{"formula": "BeZnI4", "sg": "Pnma", "xc": "HSE", "calculated minimum direct band gap [eV]": 3.67}
{"formula": "Al2BeCuLiS5", "sg": "P21", "xc": "r²SCAN", "calculated minimum direct band gap [eV]": 3.23}
{"formula": "Al3GaO6", "sg": "P-1", "xc": "HSE", "calculated minimum direct band gap [eV]": 5.94, "experiment": "Al3GaO6 (alloy, R-3c): band gap 7.88 eV (film, XPS energy-loss onset)"}
{"formula": "Mg2AsN3", "sg": "Cmc21", "xc": "HSE", "calculated minimum direct band gap [eV]": 4.29, "calculated band gap with SOC [eV]": 4.16, "density [g cm⁻³]": 3.85, "decomposition energy (negative if stable) [meV/atom]": -87}